DFT results

compound	symmetry	system	expt.	method	remark	result
Sn$_{2}$Zn$_{2}$SbP$_{3}$	C2	-	-	optB88-vdW	doubtful: it includes the strain energy of another functional's geometry	formation energy -0.14 eV/atom
cubic CdCsCl$_{3}$	Pm$\bar{3}$m	-	CdCsCl3 (P63/mmc): refractive index 1.737 (at 589 nm, in the basal plane, grain immersion in white light)	HSE06+BSE	-	index of refraction at 589 nm (excitons included) 1.975
AlIn$_{2}$Sc	I$\bar{4}$m2	-	-	DFT (LDA)	-	mean density of states in a window of roughly ±0.2 eV centred on E$_{F}$ 0.571 states/eV per atom; mean Fermi speed 6.249 10⁵ m/s
In$_{4}$RhIr$_{3}$	Im$\bar{3}$m	-	-	r2SCAN+SOC	doubtful: the cell and its end members may not have kept one structure	alloy formation enthalpy from the Pm$\bar{3}$m parent compounds RhIn and IrIn -3.167 meV per atom
ZnNi$_{6}$Ta	P$\bar{6}$m2	-	-	DFT-PBEsol	-	C$_{33}$ 391.4 GPa; C$_{44}$ 65.71 GPa; Poisson's ratio (Voigt–Reuss–Hill average) 0.333; polycrystalline longitudinal sound velocity 5.532 km/s; transverse elastic wave velocity in the polycrystal 2.767 km/s; elastic-constant Debye temperature T$_{D}$ 410.4 K
AlInSb$_{2}$	P3m1	-0.75% (0001) biaxial strain	-	N12	-	volume per atom 31.2 Å3/atom
Hg$_{3}$Cd$_{2}$Te$_{5}$	R3m	-	-	Stillinger-Weber (force field)	without LO-TO splitting	ω$_{max}$(Γ) 198 cm⁻¹
AlSiP	P3m1	-3% (0001) biaxial strain	-	DFT-r2SCAN	-	volume per atom 19.5 Å3/atom
AlRuTi$_{4}$C$_{2}$	P$\bar{6}$m2	cell parameters taken from Zr$_{4}$RuAlC$_{2}$	-	DFT-HSE06	-	calculated E$_{g}$ 0.00 eV
InLuSe$_{2}$	R3m	-0.5% (0001) biaxial strain	-	DFT-r2SCAN	-	volume per atom 27.4 Å3/atom
Li3Cl2At	Imm2	+2.4% biaxial strain in the (001) plane	-	DFT-r2SCAN	-	ε$_{s}$ 5.7
CuHf	Cmme	-	-	PET-MAD-S 1.6 (machine-learned potential)	-	volume per atom 16.7 Å3/atom
ZnNiSc$_{2}$	P4/mmm	-	-	DFT-HSE06	-	volume per atom 17.2 Å3/atom
AlN	F$\bar{4}$3m	uniaxial [111] strain of +1.5%, laterally clamped	-	DFT-r2SCAN	-	elastic strain energy 3.256 meV per atom; uniaxial stress (+ tensile, − compressive) 6.976 GPa
AlCuPt$_{2}$	P4/mmm	-	-	DFT-r2SCAN	-	electrical resistivity at 300 K 11.0 uOhm cm
Cu$_{2}$BaO$_{2}$	I4$_{1}$/amd	-	-	DFT-HSE06	without LO-TO splitting	ω$_{max}$(Γ) 608 cm⁻¹
ZnIrSc$_{2}$	Fm$\bar{3}$m	-	-	SCAN+rVV10	-	volume per atom 17.0 Å3/atom
Ni$_{2}$MgAsP	Fmm2	-	-	DFT (LDA)	-	mean density of states in a window of roughly ±0.4 eV centred on E$_{F}$ 0.437 states/eV per atom
AlB7N8	P3m1	-1% biaxial strain in the (0001) plane	-	DFT-r2SCAN	-	calculated E$_{g}$ 3.50 eV
InAuZr	Cmcm	-	-	rSCAN	doubtful: it includes the strain energy of another functional's geometry	energy relative to the F$\bar{4}$3m phase 105.7 meV per atom
CsRbAuAs	Ama2	-	-	PET-MAD-S 1.6 (machine-learned potential)	-	incompressibility 17 GPa
Pb$_{4}$SSe$_{2}$Te	R3m	-1.5% (11$\bar{2}$0) biaxial strain	-	DFT-HSE06	-	volume per atom 29.3 Å3/atom
Y$_{2}$SiS	I4$_{1}$/amd	-	-	LAK	doubtful: it includes the strain energy of another functional's geometry	formation energy -1.56 eV/atom
BiCaO$_{2}$I	I4mm	-	-	DFT-r2SCAN	-	volume per atom 21.5 Å3/atom